* Pd₂In₃ [P3̄m1, #164]: PBE volume per atom 21 Å³/atom
* Al₈As₃PBi₄ [R3m, #160]: PET-MAD-S 1.6 (machine-learned potential) bulk modulus B_0 54 GPa
* (112̄0) wurtzite beryllium oxide surface [P6₃mc, #186], thickness t = 5.4 Å: SCAN calculated E_g^dir 6.606 eV [measured: bulk BeO (wurtzite, P63mc): band gap 10.6 eV]
* Rb₂CaSnCl₅Br [Amm2, #38]: PET-OMat-S (machine-learned potential) highest zone-center phonon frequency of the computed cell 235.7 cm^-1
* ordered Sn₀.₁₂₅Si₀.₃₇₅Ge₀.₅ [P4̄3m, #215]: PET-OMAD-S (machine-learned potential) volume per atom 23 Å³/atom
* BiInSe₃ [R3m, #160], 2D sheet, 2 layers thick: HSE06@PBE (remark: doubtful) electron affinity (EA) 4.4 eV
* SiGe₂N₄ [I4̄2d, #122]: HSE06@PBE calculated band gap E_g 4.1 eV
* ordered InSe₀.₇₅S₀.₂₅ [Cm, #8], 2D sheet, 1-layer-thick film: r2SCAN+D3(BJ) CBM effective mass 0.22 mₑ